DFT results

Calculations on La3Al (I4/mmm) with DFT-PBEsol yield a D_calc of 6.41 g/cm^3, an E_hull (compound itself excluded from the hull) of 24 meV per atom and a Fermi-level density of states of 1.27 per eV per atom. Experimentally, La3Al (hexagonal, P63/mmc) has a density of 5.971 g/cm³ (X-ray density).
With DFT-r2SCAN, we obtain for the (100) surface of Be11Al2Si11P24 (C2) a specific surface energy of 1.35 J/m².
With DFT-PBEsol, we obtain for ordered CuSe0.5S0.5 (211) (#122) a specific surface energy of 0.50 J/m².
Calculations on KNa2VO4 (I-42m) with DFT-r2SCAN yield a shear modulus μ of 20 GPa and a Young's modulus (Y) of 53 GPa.
Calculations on β-sodium aluminum dioxide with DD-RSH-CAM yield a computed DD-RSH-CAM E_g(min. direct) − E_g(fundamental) of 0.05 eV.
Calculations on HfV3O9 (#9) with r2SCAN+U yield an E_f of -2.69 eV per atom.
Calculations on Ta13C12Sb2 (#164) with DFT-r2SCAN yield a largest {hkl} Wulff area fraction of 96 %, an ECS flatness of 47.05, an elongation of the crystal's equilibrium form of 1 and a Wadell sphericity of the Wulff polyhedron of 0.18.
Calculations on monoclinic CuO (C2/c) with r2SCAN+U+rVV10 yield a cell volume per atom of 10.3 Å³ per atom. Measurements on it find a volume of 10.11 Å³/atom (diffraction).
Calculations on Li3Ti7Ir7Cu3Ga3Sb4 (#146) with DFT-r2SCAN yield a D_calc of 10.41 g/cm^3, an E_hull (compound itself excluded from the hull) of 120 meV per atom and an atomisation energy per atom of 5.02 eV per atom.
Calculations on the (10-13) surface of LaRuInH2 (P63/mmc) with DFT-r2SCAN yield a specific surface energy of 0.96 J/m².
Calculations on Mg13Mn17O48 (#2) with r2SCAN+U yield a maximum atomic magnetic moment μ_max of 2.65 μB and a ferromagnetic stabilization energy relative to the lowest competing magnetic order of 1 meV per magnetic atom.
Calculations on FeCoB8 (#43) with DFT-r2SCAN yield a net magnetic moment μ of 0.15 Bohr magnetons per atom.
With DFT-r2SCAN, we obtain for KCu5Si3 (#63) an E_f of -0.02 eV per atom.
With DFT-r2SCAN, we obtain for Ni5Zn4Si2 (Immm) a bulk modulus B_0 of 165 GPa.
With DFT-r2SCAN, we obtain for MnRh2ZnSb (P4/nmm) (remark: the magnetic order is undecided) a ferromagnetic stabilization energy relative to the lowest competing magnetic order of -1 meV per magnetic atom.
Calculations on interstitial oxygen (O_{i}) in Sr5Nb2O10 (#4) with r2SCAN+rVV10 yield an E_b of one added O atom of 0.88 eV, an excess volume of the cell with one added O atom over the pristine cell of -1.6 Å^3 and a change in total cell magnetisation on addition of one oxygen atom of 0.00 μB.
Calculations on Ag3Al5S9 (#5) with r2SCAN+rVV10 yield a shear modulus μ of 21 GPa and a Young's modulus (Y) of 55 GPa.
Calculations on CaHgO2 (#166) with an optimally tuned hybrid (PBE-based, with a spin-orbit correction) yield a computed energy difference ΔE_g between the smallest direct and fundamental band gaps using the optimally tuned (OT) hybrid of 0.45 eV.
Calculations on RbLiMg2Al2V4Si16O48 (#2) with DFT-r2SCAN yield a largest {hkl} Wulff area fraction of 89 %, an ECS flatness of 13.37, an elongation of the crystal's equilibrium form of 1.77 and a Wadell sphericity of the Wulff polyhedron of 0.32.
With DFT-r2SCAN, we obtain for Zr2SiAsSeS (001) (#115) (remark: on (001), next to Se and Zr) a dissociative adsorption barrier of gas-phase H2 (r2SCAN) of 2.08 eV, an energy of the H2 dissociation transition state with the r2SCAN functional of 2.08 eV and a r2SCAN dissociative adsorption energy of H2 (adjacent fragments) of 1.80 eV.
Calculations on tantalum oxide phosphate (TaO(PO4)) (#63) with DFT-r2SCAN yield an E_f of -2.82 eV per atom.
With DFT-HSE06, we obtain for Mg3HfSn4I18 (#143) an E_f of -0.84 eV per atom.
With DFT-r2SCAN, we obtain for Pd5Pb2Ge (#55) a net magnetic moment μ of 0.00 Bohr magnetons per atom.
With DFT-r2SCAN, we obtain for GeSiSb2As2 (#156) a D_calc of 4.68 g/cm^3, an E_hull (compound itself excluded from the hull) of 81 meV per atom and an atomisation energy per atom of 3.21 eV per atom.